Simulation summary

## Mo3Ta (Immm)
MACE-MPA-0 (machine-learned potential) results
mean atomic volume: 16.3 Å³ per atom

## Zn4Cd3S3Te4 (R3m)
PET-OMat-S (machine-learned potential) results
mean atomic volume: 28.1 Å³ per atom

## Bi3SnGaZn (Imm2)
r²SCAN+D3(BJ) results
formation energy from the elements: 0.08 eV/atom

## Mg4Rb2Cs2Sb3As (I4mm)
PET-OMAD-S (machine-learned potential) results
VRH shear modulus G: 12.22 GPa
Hill-averaged Young's modulus: 30.44 GPa
elastic constant C11: 48.60 GPa
elastic constant C12: 6.06 GPa
elastic constant C13: 11.94 GPa
elastic constant C33: 26.48 GPa

## AuFeZr2 (Pmc21)
HSE06 hybrid DFT results
formation energy from the elements: -0.02 eV/atom

## SnGe9 (I-4m2)
MACE-MPA-0 (machine-learned potential) results
remark: without LO-TO splitting
highest-frequency Γ mode without LO–TO splitting: 265 cm^-1

## C22H24S2 (P-1), pressure: 2 GPa
r²SCAN+D3(BJ) results
mean atomic volume: 8.1 Å³ per atom
lab value: C22H24S2 (P-1) at ambient pressure: volume 9.79 Å³/atom (300 K, diffraction)

## Mo2WNb (Fm-3m)
mBEEF results
mean atomic volume: 15.8 Å³ per atom

## MnNiTe2O8 (P-3m1)
GGA-PBEsol results
remark: doubtful: two programs disagree under PBEsol
computed band gap Eg: 0.88 eV

## MgBi2O6 (P-31m)
LAK results
mean atomic volume: 13.1 Å³ per atom

## BiSnCoSb (Pm)
mBEEF results
remark: doubtful: it includes the strain energy of another functional's geometry
formation energy from the elements: 0.26 eV/atom

## Pd3Pt2Si4 (P3m1), pressure: 2.5 GPa
BEEF-vdW results
computed band gap Eg: 0.00 eV

## MgSiSbAs (I212121)
PET-MAD-S 1.6 (machine-learned potential) results
lowest Γ-point phonon frequency excluding acoustic modes (imaginary reported as negative): 70.97 cm^-1

## CuMnV10Si4 (I-42m)
PET-MAD-S 1.6 (machine-learned potential) results
mean atomic volume: 12.5 Å³ per atom

## FeCs2F5 (P4/mmm)
PET-OMat-S (machine-learned potential) results
VRH shear modulus G: 11.38 GPa
Hill-averaged Young's modulus: 28.88 GPa
maximum phonon frequency at Γ (simulation cell): 491.3 cm^-1
Hill-averaged Poisson ratio: 0.269
speed of sound (longitudinal, polycrystalline): 3.093 km s⁻¹
transverse elastic wave velocity in the polycrystal: 1.739 km s⁻¹

## Rh3Zr2Y2 (R-3m)
BEEF-vdW results
electronic density of states near the Fermi level (within about 0.2 eV): 0.705 states/eV per atom